{"formula": "Bi4IO16Ta3", "sg": "P1", "xc": "r2SCAN+rVV10", "ρ [g/cm3]": 8.79, "energy above the convex hull of competing phases [meV atom⁻¹]": 44, "E_coh per atom [eV per atom]": 5.45}
{"formula": "ErGe2Pd3(201)", "sg": "C2/m", "xc": "r2SCAN", "E_surf [J/m²]": 1.4}
{"formula": "Be2MgO8P2", "sg": "C2/c", "xc": "a hybrid's calculation of manganese's light (HSE06 ΔSCF on r2SCAN+U's structure, scaled to measurement)", "Mn²⁺ photoluminescence (PL) energy [eV]": 2.34}
{"formula": "rubidium orthoborate (Rb3BO3)", "sg": "Cmcm", "xc": "r2SCAN", "E_form [eV per atom]": -2.0}
{"formula": "Ba2NiZn", "sg": "R3m", "xc": "r2SCAN+rVV10", "net magnetic moment μ [μB/atom]": 0.0}
{"formula": "CaO24RuS6Sn2", "sg": "R3", "xc": "HSEsol", "cell volume per atom [A^3/atom]": 14}
{"formula": "SrLa8ThAl2N5", "sg": "P4/mmm", "xc": "r2SCAN", "E_form [eV per atom]": -1.0}
{"formula": "O4SiSn", "sg": "I41/amd", "xc": "the study of doping limits (r2SCAN, against HSE06's band edges)", "p-type doping limit above the VBM [eV]": 1.66, "n-type Fermi-level pinning position below the conduction band edge [eV]": -1.06}
{"formula": "B1 yttrium(III) nitride", "xc": "r2SCAN", "E_form [eV per atom]": -2.0, "experiment": "formation enthalpy = -299.2 kJ/mol (cubic, 298 K)"}
{"formula": "N4Ti5Zr", "sg": "C2/m", "xc": "r2SCAN", "cell volume per atom [A^3/atom]": 12}
{"formula": "Cl2H6Li3O6Sb(100)", "sg": "C2", "xc": "r2SCAN+rVV10", "E_surf [J/m²]": 0.3}
{"formula": "B4As3S4", "sg": "P-3", "case": "Ge on As's site", "xc": "the study of a defect (r2SCAN+rVV10, against HSE06's band edges)", "E_form (mid-gap Fermi level, growth conditions favoring the defect) [eV]": 1.03}
{"formula": "OsSc2", "sg": "I4/mcm", "xc": "r2SCAN", "shear modulus [GPa]": 37, "Young's modulus (Y) [GPa]": 100}
{"formula": "MgO13Sn3Zr3", "sg": "P63", "xc": "HSE06", "theoretical direct band gap [eV]": 5.34, "theoretical Eg^SOC [eV]": 5.33, "ρ [g/cm3]": 5.90, "energy above the convex hull of competing phases [meV atom⁻¹]": 87}
{"formula": "ScAlO3", "sg": "C2/m", "case": "(100) surface", "xc": "the study of adsorption in HSE06+D4 (starting from r2SCAN's structures)", "E_ads(F) from HSE06+D4 [eV]": 2.42}
{"formula": "Ga3STe2", "sg": "C2/m", "xc": "optB86b-vdW", "net magnetic moment μ [μB/atom]": 0.0}